We ran DFT (r2SCAN) on ZrSF2 [Pmma] and found that its computed band-gap energy is 1.54 eV. When Sr2SnO4 (strontium orthostannate) [Pbam] is calculated with hybrid DFT (HSE06), the computed band-gap energy is 4.16 eV. When Sr2SnO4 (Cmce) is measured, the optical gap is 4.6 eV (roughly, at an unstated temperature, by optical absorption). When Ca8PtGe15O40 [P2] is calculated with r²SCANh, the computed band-gap energy is 4.00 eV. When Ca2Au3Sb [Pmm2] is calculated with DFT (r2SCAN), the computed band-gap energy is 0.00 eV.